Simulation summary

crystal & space group & system & observed & theory & result \\
\hline
V$_5$Cr$_3$ & #155 & - & - & r2SCAN+rVV10 & volume 12.6 Å³/atom \\
NbPt & Pmma & - & - & DFT-PBEsol & volume 15.9 Å³/atom \\
MgThBr6 & C2/m & - & - & r2SCAN+D3(BJ) & formation energy -2.03 eV per atom \\
AlPO$_4$ (aluminum orthophosphate) & #4 & (001) biaxial strain, ε = -1.2% & unstrained AlPO4 (P3121): volume 12.89 Å³/atom (diffraction) & SOGGA & volume 15.4 Å³/atom \\
Y$_3$AgAl$_5$ & #189 & - & - & DFT (r2SCAN) & ρ$_{calc}$ 4.476 g/cm³; average nearest-neighbor distance 2.811 Å; a-axis length 7.031 Å; length of lattice vector c 4.415 Å; mean bond length between the Ag site and its 9 nearest neighbours 2.839 Å \\
AgCu$_3$Al$_2$ & #156 & - & - & sX-LDA & calculated band-gap energy 0.00 eV \\
L12 Ni$_3$Pd & - & - & Ni0.75Pd0.25 (alloy, Fm-3m): saturation moment per atom 0.59 μB & DFT (LDA) & net spin moment 0.57 μB per atom \\
Mg$_2$Sc$_2$N$_2$SO & #139 & - & - & hybrid DFT (HSE06) & m$_e$* 0.33 m0 \\